Computed values

| Formula | Symmetry | System | Method | Result | expt. |
|---|---|---|---|---|---|
| SbB3N4 | P-4m2 | - | HSE | density of states within about 0.2 eV of the Fermi level 0.112 states/eV per atom | - |
| FrCs3Br4 | Cmmm | -1.5% biaxial strain in the (010) plane | GGA-PBEsol | volume 46.0 Å³/atom | - |
| w-BN | P63mc | uniaxial strain ∥ [11-20]: -4.5% | PET-OMat-S (machine-learned potential) | energy relative to the unstrained cell 36.04 meV/atom; uniaxial stress, positive in tension -45.20 GPa | - |
| hafnium zirconium tin selenide (HfZrSnSe6) | P312 | - | r2SCAN+D3(BJ) | energy of formation -1.13 eV/atom | - |
| perovskite GdScO3 | - | uniaxial strain ∥ [001]: -2% | BEEF-vdW | net moment 1.40 μB/atom | - |
| rubidium thallium barium chloride (RbTlBa2Cl6) | R3 | - | PET-OMAD-S (machine-learned potential) | bulk modulus 18 GPa | - |
| SiO2 | C2221 | [100], [010] shear strain component = +3.6% | r²SCAN | mean distance to the nearest neighbour 1.607 Å; shortest distance from O to its first shell of neighbours 1.602 Å; longest distance from O to its first shell of neighbours 1.615 Å | - |
| rubidium aluminum silicide (RbAlSi) | P-6m2 | - | AM05 | bulk modulus 34 GPa | - |
| Ta2NbCN2 | Pm | - | PET-OMAD-S (machine-learned potential) | volume 11.5 Å³/atom | - |
| lithium iridium selenide (LiIrSe2) | P-3m1 | - | DFT-LDA | hole mass (harmonic mean over directions) 0.497 m_e | - |
| HgSiF6 | R-3 | - | r2SCANh+SOC | calculated smallest direct gap 4.999 eV | - |
| galena (PbS) | Fm-3m | -0.5% uniaxial strain along [110] | MACE-MPA-0 (machine-learned potential) | volume 27.2 Å³/atom | unstrained PbS (Fm-3m): volume = 25.86 Å³/atom (120 K, diffraction) |